| Crystal | Space group | Case | Theory | Result | observed |
|---|---|---|---|---|---|
| Zn$_4$S$_2$SeTe | P1 | - | Stillinger-Weber (force field) | volume 22.9 Å³ per atom | - |
| Co$_3$Ni$_4$Cu | P2/m | - | EAM (force field) | bulk modulus 174 GPa | - |
| ReGe$_2$ | C2/m | - | optB86b-vdW | energy of formation -0.01 eV per atom | ReGe2 (phase not stated): formation enthalpy = -8.37 kJ/mol (vapor-tension measurements) |
| Sn$_3$AlN | Pm-3m | - | GGA-PBEsol | density 6.380 g/cm³; mean distance to the nearest neighbour 2.541 Å; lattice constant a 4.693 Å; mean distance from the Sn site to its 2 nearest neighbours 2.346 Å | - |
| WZrSSe$_3$ | P3m1 | - | PBE+D3(BJ) | volume 21.2 Å³ per atom | - |
| Li$_2$HOI | Pnma | - | GGA-PBEsol | energy of formation -1.53 eV per atom | - |
| In$_2$Al$_2$PAs$_3$ | Pm | - | HSE06@PBE | calculated smallest direct gap 1.633 eV | - |
| TlGaS$_2$ | P-6m2 | - | HSE03 | calculated band gap 0.85 eV | TlGaS2 (C2/c): band gap = 2.45 eV (direct) |
| Mg$_3$FeSi$_2$O$_8$ | Pmc2$_1$ | +1.5% uniaxial deformation along [010] | GGA-PBEsol | largest spin moment on one atom 3.572 μB; energy relative to the unstrained cell 1.724 meV/atom; uniaxial stress, positive in tension 3.713 GPa | - |
| In$_2$PI | P3m1 | (0001)-plane biaxial strain: +1.6% | PBEsol+D3(BJ) | density of states within about 0.4 eV of the Fermi level 0.222 states/eV per atom | - |
| Ru$_2$Ge$_3$ | I4/mmm | - | GGA-PBE | density of states within about 0.2 eV of the Fermi level 0.667 states/eV per atom; spin polarisation near the Fermi level 12.63 %; largest spin moment on one atom 0.490 μB; Drude plasma energy (mean over directions) 4.357 eV; Drude plasma energy (in the basal plane) 4.688 eV; Drude plasma energy (along c) 3.606 eV | - |
| Gd$_2$PtAl$_{12}$ | P4/nbm | - | PBE+U | largest spin moment on one atom 6.930 μB | - |
| ZrO2 | Pca21 | -1% biaxial strain in the (001) plane | GGA-PBEsol | hole mass (harmonic mean over directions) 2.041 m_e; energy relative to the unstrained cell 3.185 meV/atom; mean in-plane stress, positive in tension -4.617 GPa | - |
| Al$_4$PSb$_3$ | Amm2 | - | GGA-PBE | calculated band gap 0.32 eV | - |
| 2H-AgGaO$_2$ | P6$_3$/mmc | - | PW91 | calculated smallest direct gap 1.716 eV | AgGaO2 (Pna21): band gap = 2.19 eV (powder) |
| Al$_4$PAs$_2$Sb | Amm2 | - | GGA-PBE | mean electron mass 0.14 electron masses | - |